First-principles data

Within DD-RSH-CAM, NaYS2 [R3m, No. 160] is found to have a calculated Eg of 3.89 eV. In experiments on NaYS2 (R-3m), the band gap is 4.01 eV (doped, band edge in photoluminescence excitation).